Calculated properties

compound  space group  case  theory  result  experiment
Si4GeSn3  P3m1  -  PBEsol  E_form 0.1 eV/atom  -
Ba4Ge2O  P2_1/m  -  MS-B86bl  DOS within ~0.4 eV of EF 0.303 states/eV per atom  -
titanium disulfide (TiS2)  I4_1/amd  Te substituting for Ti (Te_Ti), site fraction 1/8  HSE06  theoretical maximum bandgap in the neighbourhood of the Fermi energy 0.249 eV; theoretical electronic gap between occupied and empty levels 0.249 eV  TiS2 (P-3m1): band gap 0.3 eV (give or take 0.1, an indirect gap, at an unstated temperature, by angle-resolved photoemission, on a nearly stoichiometric sample)
MoW4Ta5  P4/mmm  -  PBEsol  DOS within ~0.2 eV of EF 0.680 states/eV per atom; arithmetic mean of the Voigt and Reuss shear moduli 81.75 GPa; E_VRH 222.0 GPa; stiffness matrix element C11 385.9 GPa; stiffness matrix element C12 194.2 GPa; stiffness matrix element C13 199.6 GPa  -